Simulation summary

compound	space group	case	method	remark	result	experimental value
BaSnPb2O6	P4/mmm, tetragonal	-	MACE-MPA-0 (machine-learned potential)	without LO-TO splitting	ω_max(Γ) 646 cm⁻¹	-
RbCrTe2O8	P321, trigonal	-	PBE+U	-	largest on-site spin moment 2.900 μB	-
KO3Br	R3m, rhombohedral	+2.4% uniaxial deformation along [1-100]	PBEsol	-	theoretical E_g (direct) 3.845 eV	-
Al2AsP	R3m, rhombohedral	biaxial ε_∥ = +1.5%, (11-20) plane	PBE	-	energy relative to the unstrained structure 4.866 meV per atom; avg. in-plane stress (+ = tension) 2.304 GPa	-
Ti5Nb5Ge6	Amm2	+1.2% uniaxial strain along [100]	CHGNet 0.3.0 (machine-learned potential)	-	energy relative to the unstrained structure 0.889 meV per atom; uniaxial stress (tension positive) 1.488 GPa	-
GeSb2SeTe3	-	ultrathin sheet	rSCAN	doubtful	VBM depth below vacuum 5.31 eV	-
PtPdMn2	P4mm, tetragonal	-	r²SCAN	not the ground state	total magnetic moment per atom 1.97 μ_B/atom	-
In2Ga2Sb3As	R3m, rhombohedral	-	PET-OMat-S (machine-learned potential)	-	Voigt–Reuss–Hill shear modulus 22.91 GPa; VRH Young's modulus 58.20 GPa; elastic stiffness constant C11 76.47 GPa; elastic stiffness constant C12 26.93 GPa; elastic stiffness constant C13 22.00 GPa; elastic stiffness constant C33 85.11 GPa	-
rock salt InN	Fm-3m, cubic	-	PBE	doubtful: so small a gap may close between the k-points	theoretical electronic band gap 0.03 eV	InN (phase not stated): band gap 0.7 eV (typical value)
Mo	Im-3m	-	PBEsol	-	density of states N(E) averaged over approximately E_F ± 0.2 eV 0.631 states/eV per atom; Fermi velocity averaged over the Fermi surface 7.742 10⁵ m/s	-
Sn4S3SeTe4	P3m1, trigonal	-	PBE	doubtful: it includes the strain energy of another functional's geometry	ΔH_f -0.15 eV per atom	-
WZ InP	-	at 1 GPa	PBE	-	lattice parameter a 4.184 Å; lattice parameter c 6.866 Å; ρ_calc 4.653 g/cm^3; average nearest-neighbor distance 2.564 Å; shortest bond length from In to its first coordination sphere 2.564 Å; longest In bond length in the first coordination shell 2.572 Å	InP (F-43m) at ambient pressure: density 4.79 g/cm³ (theoretical density); InP (P63mc): a = 4.142, c = 6.801 Å (nanostructure, X-ray diffraction)
NiAgAl2	R3m, rhombohedral	biaxial ε_∥ = +3%, (0001) plane	PBE	-	strain perpendicular to the (0001) plane -2.084 %	-
zinc blende SiGe	-	-	PBE	-	energy relative to wurtzite -13.33 meV per atom	-
PtO2	Fm-3m	-	rSCAN	-	density of states N(E) averaged over approximately E_F ± 0.2 eV 0.523 states/eV per atom; Fermi velocity averaged over the Fermi surface 5.010 10⁵ m/s	-
ScAlO3	R3c, rhombohedral	at 2.5 GPa	LDA	-	cell volume per atom 9.3 A^3/atom	ScAlO3 (Pnma) at ambient pressure: volume 9.30 Å³/atom (diffraction)
zinc blende SnSi	-	biaxial ε_∥ = -3%, (111) plane	PBE	-	theoretical electronic band gap 0.33 eV	-
Mo2SeTe3	Pm	+2% biaxial strain in the (001) plane	r2SCAN+D3(BJ)	-	lattice parameter a 6.369 Å; unit cell dimension b 3.505 Å; lattice parameter c 13.33 Å; ρ_calc 7.295 g/cm^3; average nearest-neighbor distance 2.678 Å; shortest bond length from Mo to its first coordination sphere 2.526 Å	-
Ga3P2Sb	I-4m2, tetragonal	-	r²SCAN	-	cell volume per atom 23.1 A^3/atom	-
ScGaAlN3	Imm2, orthorhombic	biaxial ε_∥ = +2%, (001) plane	PBE	-	minimum optical phonon frequency ω_min at the Γ point (imaginary modes negative) -109.1 cm⁻¹; ⟨ε_∞⟩ 8.252; n_∞ (orientational average) 2.873	-
InSn	Cmme, orthorhombic	at 1.5 GPa	r²SCAN	-	density of states N(E) averaged over approximately E_F ± 0.2 eV 0.439 states/eV per atom; Fermi velocity averaged over the Fermi surface 11.17 10⁵ m/s	-
CoPt	Pm-3m, cubic	-	MACE-MPA-0 (machine-learned potential)	-	cell volume per atom 13.7 A^3/atom	CoPt (P4/mmm): volume 13.34 Å³/atom (diffraction)
NbTaRuCo5	Pmm2, orthorhombic	-	PBEsol	-	cell volume per atom 12.0 A^3/atom	-
V2SeO6	P4_2/mnm, tetragonal	-	PBE+U	-	total magnetic moment per atom 0.22 μ_B/atom	-